First-principles data

1. zinc-blende indium(III) arsenide (space group F-43m): PET-OMAD-S (machine-learned potential) volume 28.3 Å³/atom [experiment: volume = 27.79 Å³/atom (diffraction)]
2. La$_3$Y$_3$Nb$_2$O$_{14}$ (space group C2): DFT (LDA) volume 13.2 Å³/atom
3. ordered Ge$_{0.75}$Si$_{0.25}$ (space group Cm): DFT-r2SCAN volume 22.0 Å³/atom
4. ThHg$_2$ (space group P6$_3$/mmc): DFT-r2SCAN volume 25.9 Å³/atom [experiment: volume = 24.96 Å³/atom (diffraction)]